First-principles data

According to WC, TiGe2O6 [P-31m] has an energy of formation of -2.1 eV per atom. According to r2SCAN meta-GGA, Pb3Si11 [I-4m2] has an energy of formation of 0.2 eV per atom. According to DFT-LDA, Na2MnSnCl6 [R3] (remark: doubtful: it includes the strain energy of another functional's geometry) has an energy of formation of -1.4 eV per atom. According to DFT (PBEsol), TaWNb2P4 [Fmm2] has an energy of formation of -1.0 eV per atom. According to r2SCAN meta-GGA, Cd3SnS3Te [R3m] has an energy of formation of -0.6 eV per atom. At the r2SCAN meta-GGA level, Ag2CuAsS4 [I-4] shows an energy of formation of -0.2 eV per atom. According to DFT-LDA, Na2InSbBr6 [R3] has an energy of formation of -1.4 eV per atom. According to r2SCAN+rVV10+SOC, CdMg3TeSSe2 [Amm2] (remark: doubtful: it includes the strain energy of another functional's geometry) has an energy of formation of -1.2 eV per atom. According to PET-OMat-S+D3(BJ) (machine-learned potential), AgAlTe2 [R-3m] has an energy of formation of -0.1 eV per atom. At the DFT (PBEsol) level, SrCaPbSnO6 [Pc] shows an energy of formation of -2.1 eV per atom. At the SOGGA level, KAlS2 [R-3m] shows an energy of formation of -1.2 eV per atom. At the PET-OMat-S (machine-learned potential) level, Ga3Al2As4Sb [Imm2] shows an energy of formation of -0.3 eV per atom. At the SCAN+rVV10 level, ordered Sr0.75Ca0.25S [Cmmm] shows an energy of formation of -2.5 eV per atom. According to r2SCAN meta-GGA, LuZnPO [R-3m] has an energy of formation of -2.0 eV per atom. At the optB88-vdW level, Nb3Al2 [P4/mbm] (remark: doubtful: it includes the strain energy of another functional's geometry) shows an energy of formation of -0.3 eV per atom. At the DFT (PBEsol) level, TiAuZn2 [F-43m] shows an energy of formation of -0.3 eV per atom. At the rMS-RPBEl level, ZrAuCuZn [F-43m] shows an energy of formation of -0.4 eV per atom. At the MACE-MPA-0 (machine-learned potential) level, Ru2AgNi [P4mm] shows an energy of formation of 0.2 eV per atom. According to MACE-MPA-0 (machine-learned potential), CsNbO3 [P4mm] has an energy of formation of -2.5 eV per atom. At the RPA@r2SCAN level, Mg3NbIr4 [P4/mmm] shows an energy of formation of -0.5 eV per atom. According to SCAN, RhGa2In [I-4m2] has an energy of formation of -0.1 eV per atom. At the HSE06 hybrid DFT level, Sr6Bi3IBr2 [C2/m] shows an energy of formation of -1.5 eV per atom. At the TPSS level, TiRuPdPt [Pmmm] shows an energy of formation of -0.6 eV per atom. According to PET-OMAD-S (machine-learned potential), Rb2H2S [I4/mmm] has an energy of formation of -0.6 eV per atom. At the SevenNet-l3i5 (machine-learned potential) level, AsTaO4 [Cm] shows an energy of formation of -2.1 eV per atom. According to DFT (PBEsol), InGa5Sb4As2 [P1] has an energy of formation of -0.1 eV per atom. At the OFR2 level, Sc3YAl8 [P3m1] (remark: doubtful: it includes the strain energy of another functional's geometry) shows an energy of formation of -0.5 eV per atom. At the rMS-RPBEl level, RuCoNiAl3 [P4mm] shows an energy of formation of -0.7 eV per atom. According to PET-MAD-S 1.6 (machine-learned potential), Au2Cu2TiS4 [I-42m] has an energy of formation of -0.5 eV per atom. At the DFT-LDA level, Ni3In [I4/mmm] shows an energy of formation of -0.1 eV per atom. Experimentally, Ni3In (P63/mmc) has a formation enthalpy of -0.122 eV per atom (at 298 K). At the DFT (PBEsol) level, ordered WNi3Mg0.5Zn1.5 [I4mm] shows an energy of formation of -0.2 eV per atom. At the r2SCAN+SOC level, ZrZnInAl [Pmmm] shows an energy of formation of -0.4 eV per atom.